Formula  Space group  System  experiment  Method  Remark  Result
(311) β-magnesium silicide surface  -  film thickness 17.2 Å  -  DFT (LDA)  -  electron affinity χ 3.51 eV
Zr4Ti3N7  P-1  point defect Bi_Ti (site 2 of 2), 1 in every 6 substituted  -  DFT-PBEsol  -  density of electronic states g(E) within roughly 0.4 eV on either side of the Fermi level 0.362 states/eV per atom
InAl3B2P6  P1  point defect Ge_In, 1 in every 4 substituted  -  DFT-PBEsol  -  substitutional energy 0.31 eV
MoNi3  P63/mmc  point defect V_Ni^{×}, 24 atoms per supercell  -  DFT (r2SCAN)  -  density of electronic states g(E) within roughly 0.4 eV on either side of the Fermi level 1.004 states/eV per atom
(001) NaFeGe2O6 pyroxene surface  -  film thickness 7.9 Å  -  MS1  not the ground state; doubtful: it includes the strain energy of another functional's geometry  γ_surf 1.10 J/m2
Nb4Mo2Si3Ge  Amm2  -  -  hybrid DFT (HSE06)  -  mean atomic volume 15.4 Å³/atom
LaY2ScP4  P2/m  point defect Si_P (next to 1 La, 2 Sc and 3 Y), 1 in every 16 substituted  -  DFT-PBEsol  -  density of electronic states g(E) within roughly 0.4 eV on either side of the Fermi level 0.259 states/eV per atom
gallium monochloride  C2/m  2D slab, layer count 3  -  r2SCAN+D3(BJ)  doubtful  electron effective mass m* 0.51 m_0
Zr3Pd3Zn2Al  Amm2  -  -  DFT (r2SCAN)  -  a 3.498 angstrom; unit-cell parameter b 12.55 angstrom; lattice parameter c 7.126 angstrom
CaRhFeAsP  C2  -  -  DFT-PBEsol  -  crystal density 6.401 g/cm³; mean nearest-neighbour distance 2.453 angstrom; avg. distance from P to its 5 NNs 2.332 angstrom; avg. distance from As to its 5 NNs 2.439 angstrom
wolframite-type nickel molybdate  -  point defect Bi_Mo, 1 in every 8 substituted  undoped NiMoO4 (P2/c): band gap = 1.7 eV (polycrystal, 295 K, optical reflectance edge)  r2SCAN0  not the ground state  computed largest eigenvalue gap in the neighborhood of the Fermi level 2.425 eV; computed gap between the highest occupied and lowest unoccupied levels 0.000 eV; total spin magnetic moment of the cell 15 μ_B; largest local spin magnetic moment μ_spin 1.768 μ_B
(100) silver(II) fluoride surface  I4/mcm  film thickness 8.3 Å  -  DFT (r2SCAN)  -  γ_surf 0.29 J/m2
(100) Zr3SnN surface  Cmcm  film thickness 5.1 Å  -  DFT-PBEsol  -  density of electronic states g(E) within roughly 0.2 eV on either side of the Fermi level 0.873 states/eV per atom
Ba2Au2Al6Si3  I4mm  point defect V_Al^{×} (5-fold site), 26 atoms per supercell  -  DFT-PBEsol  -  density of electronic states g(E) within roughly 0.4 eV on either side of the Fermi level 0.338 states/eV per atom
(10-10) MoNi5 surface  P-62m  film thickness 15.1 Å  -  DFT (LDA)  -  electron work function 4.97 eV
K3YbV2O8  P-3m1  -  -  hybrid DFT (HSE06)  doubtful; 4f levels left out  computed largest eigenvalue gap in the neighborhood of the Fermi level 4.848 eV
InAl2B2As5  P1  point defect V_B^{×} (site 2 of 2), 30-atom simulation cell, with respect to the elemental phases  -  DFT (r2SCAN)  -  ΔE_f 0.81 eV
RhPt  R-3m  (10-11) surface, 4.7 Å film  -  r2SCAN+SOC  doubtful: it includes the strain energy of another functional's geometry  γ_surf 2.12 J/m2
Mg4PdAg2  R-3m  point defect Hg_Ag, 1 in every 8 substituted  -  rev-vdW-DF2  -  density of electronic states g(E) within roughly 0.4 eV on either side of the Fermi level 0.305 states/eV per atom
HfWTi2O8  C222  point defect V_Ti^{×}, 36-atom simulation cell, with respect to the elemental phases  -  DFT (r2SCAN)  -  ΔE_f 3.00 eV
HfSnS2Se2  C2/m  point defect In_Sn (next to 4 S and 2 Se), 1 in every 4 substituted  -  r2SCAN+D3(BJ)  doubtful: the moment doesn't fit the electron count, so bands are partly filled on this k-mesh  total spin magnetic moment of the cell 0.805 μ_B; largest local spin magnetic moment μ_spin 0.190 μ_B
rock-salt zinc oxide  Fm-3m  point defect Rh_Zn, 1 in every 16 substituted  -  MS0  -  substitutional energy 2.73 eV
Sn4Ge3Si9  Pm  point defect Ge_i^{×}, 32-atom simulation cell, with respect to the elemental phases  -  r2SCAN+rVV10  doubtful  ΔE_f 3.40 eV
TbCuSb2  P4/nmm  -  ordered moment = 7.8 μB (for Tb, 1.4 K, neutron powder diffraction)  DFT (r2SCAN)  -  density of electronic states g(E) within roughly 0.2 eV on either side of the Fermi level 0.379 states/eV per atom; near-E_F spin polarization -19.55 %; largest local spin magnetic moment μ_spin 5.782 μ_B
(110) Rb2NaRhF6 surface  Fm-3m  film thickness 6.0 Å  -  DFT-PBEsol  -  ionisation energy 4.78 eV
cubic GdNiSb  -  point defect Zr_Gd, 1 in every 8 substituted  -  hybrid DFT (HSE06)  doubtful: the k-mesh, or the interpolation on it, may be too coarse  total spin magnetic moment of the cell 50 μ_B
VIr2Te4Se2  Cm  -  -  DFT (r2SCAN)  doubtful: a missing or small moment may come from starting with too little spin, or none  energy relative to the composition-weighted average of VIr2Te6 and VIr2Se6 in their C2/m forms 18.11 meV per atom
AgAlTe2  I-42d  -  -  DFT-PBEsol  doubtful  mean high-frequency relative permittivity 9.123; polarization-averaged long-wavelength refractive index 3.020
Pt2AgSe4  P2/m  -  -  DFT-PBEsol  -  computed gap between the highest occupied and lowest unoccupied levels 0.000 eV
SrMg2SnSi  I4mm  -  -  r2SCAN+SOC  -  density of electronic states g(E) within roughly 0.4 eV on either side of the Fermi level 0.300 states/eV per atom
CaP4  P21/c  (010) surface, 7.7 Å film  -  DFT-PBEsol  -  ionisation energy 4.37 eV
plutonium tribromide  Cmcm  2D slab, layer count 2  -  LDA+U  -  electron affinity χ 4.91 eV